DFT results

MACE-MPA-0 (machine-learned potential) run on Zr2NbPd [P4/mmm] finished: min. optical phonon freq. at Γ (imag. as negative) = 105.4 cm-1
DFT (r2SCAN) run on WPtNi [P4/nmm] (remark: without LO-TO splitting) finished: ω_max(Γ) = 268 cm-1
DFT (LDA) run on TiSi3O8 [Cmmm] finished: calculated minimum vertical band gap = 1.724 eV
DFT (r2SCAN) run on Zr3TiAg2Cu2 [I4mm] finished: density = 7.704 g/cm³, mean nearest-neighbour (NN) spacing = 2.777 angstrom, unit cell dimension a = 4.706 angstrom, lattice parameter c = 12.94 angstrom, Ti–neighbour distance averaged over the 14 closest atoms = 3.054 angstrom, Zr–neighbour distance averaged over the 14 closest atoms = 3.099 angstrom
DFT (PBEsol) run on V2ZnPd5 [I4/mmm] finished: E_form = -0.23 eV per atom
vdW-DF3-opt2 run on CaAg2Sn [P4/mmm] finished: calculated energy band gap = 0.00 eV
PET-OMat-S (machine-learned potential) run on ScPtCoIn [F-43m] finished: E_form = -0.59 eV per atom
hybrid DFT (HSE06) run on lonsdaleite (carbon) finished: calculated energy band gap = 4.56 eV; vs experiment: C (diamond, Fd-3m): band gap 5.5 eV
DFT (PBEsol) run on ordered AlAs0.4Sb0.6 [R3m] (remark: without LO-TO splitting) finished: ω_max(Γ) = 363 cm-1
HSE12s run on FeCo2Sb [I4/mmm] (remark: doubtful: the cell isn't fully relaxed) finished: calculated energy band gap = 0.00 eV
DFT (r2SCAN) run on KLiMgTe2 [Cm] finished: calculated energy band gap = 2.43 eV
DFT (r2SCAN) run on Ru2AlGa [P4/mmm] finished: average volume per atom = 13.4 Å3/atom
rSCAN run on CsRbLi2Cl4 [Amm2] finished: average electron effective mass = 0.45 m0
DFT (LDA) run on GaB3As3Bi [P3m1] finished: min. optical phonon freq. at Γ (imag. as negative) = 57.14 cm-1
DFT (PBEsol) run on CaCP2 [R-3m] (remark: doubtful) finished: average electron effective mass = 0.23 m0
r2SCAN+SOC run on Na2ThAs2 [P-3m1], ε_biax = +1.2% in the (11-20) plane finished: average volume per atom = 26.8 Å3/atom
hybrid DFT (HSE06) run on Zr2Ta2CN [P2/m] finished: average DOS within approximately ±0.2 eV of the Fermi level = 0.336 states/eV per atom
DFT (r2SCAN) run on BaSn2O3 [C2/c], [001]–[010] shear strain: +2.25% finished: min. optical phonon freq. at Γ (imag. as negative) = 36.93 cm-1, average electronic part of the relative permittivity = 5.401, zero-frequency electronic refractive index (directional average) = 2.324
r2SCAN+SOC run on LaZn4Si3 [P4/mmm] finished: average volume per atom = 17.9 Å3/atom
DFT (PBEsol) run on PoAl2S4 [I4/m] finished: harmonic mean of the directional hole effective masses = 0.770 m0, GH = 21.62 GPa, polycrystalline Young's modulus (Hill) = 48.68 GPa, elastic constant C11 = 50.36 GPa, elastic constant C12 = -11.39 GPa, elastic constant C13 = 11.07 GPa
PBEsol+U run on Cu6S2Se [I4/mmm] (remark: without LO-TO splitting) finished: ω_max(Γ) = 285 cm-1
DFT (r2SCAN) run on ScPt2Ga [P63/mmc] finished: E_form = -1.12 eV per atom
PET-OMAD-S (machine-learned potential) run on rock salt hafnium monocarbide [Fm-3m], +3% equibiaxial strain in (111), other strain components zero finished: min. optical phonon freq. at Γ (imag. as negative) = 341.9 cm-1
MACE-MPA-0 (machine-learned potential) run on D022 VPd3, ε_biax = -2% in the (001) plane (remark: without LO-TO splitting) finished: ω_max(Γ) = 206 cm-1
DFT (r2SCAN) run on Pt5Sn [P-62m] (remark: without LO-TO splitting) finished: ω_max(Γ) = 172 cm-1
DFT (PBEsol) run on Sc3Ru2Ga [P4/mmm] finished: bulk modulus B0 = 125 GPa
PET-OMAD-S (machine-learned potential) run on L12 Ni3Sn [Pm-3m], +0.8% uniaxial strain along [001] finished: average volume per atom = 12.5 Å3/atom; vs experiment: unstrained Ni3Sn (Pm-3m): volume 13.03 Å³/atom (diffraction)
N12 run on CoSnSb [F-43m] (remark: without LO-TO splitting) finished: ω_max(Γ) = 176 cm-1
r2SCAN+D4 run on CsHgInCl6 [P312] finished: average volume per atom = 34.0 Å3/atom
WC run on PtAg5 [P-6m2] finished: average DOS within approximately ±0.2 eV of the Fermi level = 0.336 states/eV per atom
vdW-DF run on fluorite-type barium bromide finished: calculated energy band gap = 4.88 eV
hybrid DFT (HSE06) run on Zr2CrN [P-3m1] finished: average volume per atom = 17.0 Å3/atom